Benchmark for C6H15NO4 (P-3)

Volume: expt.: 7.64 Å³/atom (300 K, diffraction) | calculated: r2SCAN+rVV10 7.18 Å³/atom